Simulation summary

| Crystal | Space group | Case | Functional | Remark | ω_max(Γ) [cm^-1] | expt. |
|---|---|---|---|---|---|---|
| SrSb₂SnO₆ | R3, No. 146 | 4 GPa | DFT (PBEsol) | without LO-TO splitting | 622 | - |
| BaMgPd2Zn2 | P-3m1 | - | PET-OMat-S (machine-learned potential) | without LO-TO splitting | 222 | - |
| Zn₇S₂Se₂Te₃ | C2/m, No. 12 | - | DFT (PBEsol) | without LO-TO splitting | 238 | - |
| orthorhombic IrV | - | +2.4% [010] uniaxial strain, lateral dimensions fixed | DFT (PBEsol) | without LO-TO splitting | 322 | - |
| Ba2Hg3Ga | Pmm2 | on the lattice of Ba2Ag3Ga | DFT (PBEsol) | without LO-TO splitting | 182 | - |
| LuZnPO | R-3m | -2.4% uniaxial strain along [1-100], other dimensions held | r2SCAN meta-GGA | without LO-TO splitting | 494 | - |
| SnPb₅Te₆ | C2/m, No. 12 | under biaxial strain of +0.75% in the (100) plane | HSE06 hybrid DFT | without LO-TO splitting | 106 | - |
| Al₃Rh₂Mo | P4/mmm, No. 123 | - | HSE06 hybrid DFT | without LO-TO splitting | 423 | - |
| Ru₂Ti | Cmmm, No. 65 | - | PET-OMat-S (machine-learned potential) | without LO-TO splitting | 240 | - |
| IrTi₅ | P4/mmm, No. 123 | - | HSE06 hybrid DFT | without LO-TO splitting | 343 | - |
| HgLaCsBr₆ | P312, No. 149 | 1 GPa | HSEsol | without LO-TO splitting | 176 | - |
| Rb₂SiH₆ | Fm3̄m, No. 225 | with the lattice vectors of Cs₂SiH₆ | DFT (PBEsol) | without LO-TO splitting | 1719 | unstrained Rb2SiH6 (Fm-3m): highest zone-centre phonon 1742 cm⁻¹ (powder, Raman) |